According to r²SCAN, Cu5AgSn2Sb2 in Pm has a DOS within ~0.4 eV of E_F of 0.358 states/eV per atom, a G_VRH of 16.18 GPa, a polycrystalline Young's modulus (Hill) of 45.83 GPa, a frequency of the highest optical mode at Γ in the computed cell of 178.3 1/cm, an Ag3SnSb–Cu3SnSb mixing energy (P21/m endmembers as reference) of 23.71 meV atom⁻¹ and a Voigt-Reuss-Hill Poisson ratio ν_VRH of 0.416.
According to HSE06, the YHOSe (0 1 0) surface in P2_1/m (thickness t = 17.8 Å) has an EA of 2.00 eV.
At the r²SCAN level, a thin (10-10)-oriented layer of Ti4Nb3Pt2 (approximately 8 Å thick, indexed in the ordered unit cell, with Au on the outermost Pt sites) shows an E_vac − E_F of 3.95 eV.
According to r²SCAN, Mn on the Cd site (Mn(Cd)) in CdCN2 in R-3m (dopant: Mn, 25%) has a theoretical largest E_g near the Fermi energy of 1.590 eV and a theoretical energy separation between the highest filled and lowest empty states of 1.590 eV.
At the r²SCAN level, Fe on the vanadium site (Fe(V)) (site 2 of 3) in NbV3O8 in Cm (dopant: Fe, 16.7%) shows a DOS within ~0.4 eV of E_F of 0.247 states/eV per atom, a spin polarization P close to the Fermi level of 34.74 %, a net magnetic moment of the simulation cell (spin only) of 10.45 μ_B and a largest atomic spin magnetic moment of 3.821 μ_B.
According to r²SCAN, a thin (11-20)-oriented layer of CoCuSn4 (film thickness ~9 Å, {110}-oriented with respect to the parent cubic axes, Al in place of the outermost Sn) (remark: doubtful) has a DOS within ~0.2 eV of E_F of 0.500 states/eV per atom.
At the MS-PBEl level, a two-dimensional structure of MoReSe4 in Pmmn (2 layers thick) shows a DOS within ~0.2 eV of E_F of 0.466 states/eV per atom.
According to HSE06, Ag on the Cu site (Ag(Cu)) in YCuTe2 in P2/m (dopant: Ag, 25%) has a theoretical largest E_g near the Fermi energy of 1.049 eV and a theoretical energy separation between the highest filled and lowest empty states of 1.049 eV. Experimentally, undoped YCuTe2 (low-temperature trigonal, P-3m1) has a band gap of 0.6 eV (ceramic).
According to r²SCAN, a neutral Ti vacancy (8-fold site) in Ti2Pd2Ni2InAl in P-4m2 (32-atom cell) has an average outward breathing displacement of the defect's nearest neighbours of -0.282 Å and a maximum host-atom displacement of 0.731 Å.
At the PBEsol level, HfNb2Mo in P4/mmm shows a DOS within ~0.2 eV of E_F of 1.197 states/eV per atom, a ⟨v_F⟩ of 4.267 10⁵ m/s, a G_VRH of 52.13 GPa, a polycrystalline Young's modulus (Hill) of 141.9 GPa, a c11 of 291.9 GPa and a c12 of 114.2 GPa.
According to r²SCAN+SOC, AgCu2Zn3 in P4/mmm has a theoretical E_gap of 0.00 eV.
According to r²SCAN, Sb on the Ge site (Sb(Ge)) in Ag2FeGeSe4 in Pm (on 1 of 4 sublattice sites) has a lattice parameter a of 6.828 Å, a unit cell dimension b of 8.075 Å, a unit-cell parameter c of 7.325 Å, a doped-site bond distance d_avg, averaged over the 4 nearest neighbours of 2.670 Å and an atomic volume change ΔΩ/Ω_0 of 1.980 %.
According to PBEsol, HfTi3CN2 in P1 has a formation enthalpy of -1.39 eV/atom.
At the HSE06 level, a thin (10-11)-oriented layer of SrZn2 (with a thickness of about 14 Å) shows a DOS within ~0.2 eV of E_F of 0.726 states/eV per atom.
According to PET-OMat-S (machine-learned potential), MnAu6Ag2 in C2/m has a lowest ω_opt(Γ) (< 0 if imaginary) of 44.50 1/cm.
According to HSE06, a neutral Au-site vacancy (V(Au)) in AuInSn in P6_3mc (24-atom supercell, elemental reference states) (remark: doubtful: it includes the strain energy of another functional's geometry) has a formation energy of 0.60 eV.
At the LDA level, a neutral Pd antisite on the Bi site (Pd(Bi)) in ZrPd6Bi in P4/mmm (32-atom supercell, elemental reference states) (remark: doubtful: it includes the strain energy of another functional's geometry) shows a formation energy of 0.68 eV.
At the OFR2 level, a neutral Zn vacancy (site 2 of 3) in HgZn3S3Te in R3m (32-atom cell, from the pure elements) (remark: doubtful: it includes the strain energy of another functional's geometry) shows a formation energy of 1.55 eV.
According to r²SCAN, Sc5Sb4Se in Immm has a volume per atom of 24.5 Å3/atom.
At the HSE06 level, the Ti2AgAl3 (11-20) surface in P3m1 (thickness t = 7.3 Å) shows a theoretical E_gap of 0.00 eV.
At the vdW-DF2 level, La3Ir4P4 in Immm shows a DOS within ~0.4 eV of E_F of 0.406 states/eV per atom.
According to HSE06, the (0001) surface of Fe3Ni in R-3m (5.7 Å film) has an E_vac − E_F of 3.81 eV.
According to HSE06, the Ag5Al (10-10) surface in P-62m (thickness t = 8.6 Å) (remark: doubtful) has a DOS within ~0.2 eV of E_F of 0.259 states/eV per atom.
According to r²SCAN, ordered Zr0.25Ti0.75N in Pmmm has a volume per atom of 10.2 Å3/atom.